Calculated properties

Calculations on rhombohedral KNaLi₄Sb₂ (space group R-3m, no. 166) with HSE06 yield a calculated minimum direct band gap of 1.59 eV and a calculated band gap including spin-orbit coupling of 1.38 eV.
With r2SCAN, we obtain for orthorhombic SnAs₂O₅ (space group Pbcn, no. 60) a calculated energy gap of 1.40 eV.
With r2SCAN, we obtain for hydrogen at an interstitial site in orthorhombic Zr₇In₃N₂ (space group Cmmm, no. 65) an interstitial hydrogen binding energy of 0.12 eV, a volume occupied by a single inserted H atom of 2.0 Å3 and a change in total magnetic moment of the cell on adding one H atom of 0.00 μB.
Calculations on orthorhombic Sr₂Sc₂O₅ (space group Ima2, no. 46) with r2SCAN yield a magnetization M of 0.00 μB/atom.
With r2SCAN, we obtain for rhombohedral tungsten diboride (space group R-3m, no. 166) a heat of formation of -0.35 eV atom⁻¹.
Calculations on tetragonal AgCu₂AsS₄ (space group I-4, no. 82) with HSE06+D3 yield a heat of formation of -0.20 eV atom⁻¹.
With r2SCAN, we obtain for the (201) surface of LiCaN (space group Pnma) an E_surf of 0.89 J/m2.
Calculations on the (10-10) face of kappa-phase Hf₉Mo₄Ge with r2SCAN yield an E_surf of 2.12 J/m2.
Calculations on MgZn7Ge4O16 (space group P2/m) with r2SCAN yield a magnetization M of 0.00 μB/atom.
With r2SCAN, we obtain for HfZr2Si4Se (space group I-4m2) a magnetization M of 0.00 μB/atom.
With r2SCAN, we obtain for monoclinic Sc₂Si₂S₇ (space group C2, no. 5) a heat of formation of -1.25 eV atom⁻¹.
With r2SCAN, we obtain for the (111) face of monoclinic SrHf₂ZrN₄ (space group P2/m, no. 10) an E_surf of 1.07 J/m2.
Calculations on PtBe12 (space group I4/mmm) with the RPA on formation and cohesion (on r2SCAN's orbitals) yield a RPA formation energy of -0.09 eV atom⁻¹ and a cohesive energy E_coh from ACFDT-RPA of 3.46 eV atom⁻¹.
With r2SCAN, we obtain for trigonal Ag₃Zn₈AuSc₄O₁₆ (space group P-3m1, no. 164) a shear modulus G of 42 GPa and a tensile modulus of 114 GPa.
With r2SCAN, we obtain for tetragonal TaGaAl₂ (space group I-4m2, no. 119) a bulk modulus K of 144 GPa.
With HSE06, we obtain for orthorhombic TlAuS₂ (space group Pmmm, no. 47) a calculated energy gap of 0.64 eV.
With r2SCAN, we obtain for ScHf8TiN12 (space group Cm) a magnetization M of 0.00 μB/atom.
Calculations on trigonal Ag₄ZrSnS₆ (space group P3, no. 143) with r2SCAN yield a magnetization M of 0.00 μB/atom.
Calculations on the (01-12) face of trigonal BaSrSiO₄ (space group P3, no. 143) with r2SCAN yield an E_surf of 0.85 J/m2.
Calculations on the (013) surface of VMnP (space group Pnma) with r2SCAN yield an E_surf of 1.95 J/m2.
With r2SCAN, we obtain for TiAl12 (space group Cmmm) a ρ of 3.00 g/cm3, a signed distance to the hull of all other phases (positive above) of 16 meV per atom, a cohesive energy of 3.80 eV atom⁻¹ and a DOS at the Fermi level of 0.41 per eV per atom.
With HSE06, we obtain for orthorhombic LaBiO₃ (space group Pnma, no. 62) a calculated minimum direct band gap of 2.31 eV, a calculated band gap including spin-orbit coupling of 1.24 eV, a ρ of 8.00 g/cm3 and a signed distance to the hull of all other phases (positive above) of 165 meV per atom.
Calculations on trigonal Zn₃AsTe₂ (space group P-3m1, no. 164) with r2SCAN+rVV10 yield a calculated energy gap of 0.00 eV.
Calculations on Al5AsP4 (space group Cmc21) with r2SCAN+rVV10 yield a magnetization M of 0.00 μB/atom.
With HSE06, we obtain for HfZrSe4 (space group P2/m) a calculated energy gap of 1.03 eV.
Calculations on cubic IrGaGe (space group F-43m, no. 216) with r2SCAN yield a magnetization M of 0.00 μB/atom.
Calculations on triclinic Os₄ZnAl₆Si (space group P1, no. 1) with r2SCAN yield a ρ of 10.32 g/cm3 and a cohesive energy of 5.53 eV atom⁻¹.
With r2SCAN+U+rVV10, we obtain for the (011) face of monoclinic cupric bisulfate (space group P2₁/c, no. 14) an E_surf of 0.26 J/m2.
With r2SCAN+D4, we obtain for trigonal BiCuTe (space group P3m1, no. 156) a heat of formation of 0.02 eV atom⁻¹.
Calculations on chlorine at an interstitial site in protoenstatite (magnesium metasilicate) with r2SCAN, against HSE06's band edges yield a donor ionization energy of 4.86 eV, a trap depth of the deepest defect level, relative to the nearest band edge of 1.77 eV and an acceptor transition level relative to the valence band maximum of 1.77 eV.
With r2SCAN+rVV10, we obtain for triclinic Tl₄ZrS₄ (space group P-1, no. 2) an average volume per atom of 26.3 Å3/atom. Measurements on it find a volume of 26.31 Å³/atom (296 K, diffraction).
Calculations on monoclinic Zr₂O₃(TeO₃) (space group P2₁, no. 4) with r2SCAN yield a magnetization M of 0.00 μB/atom.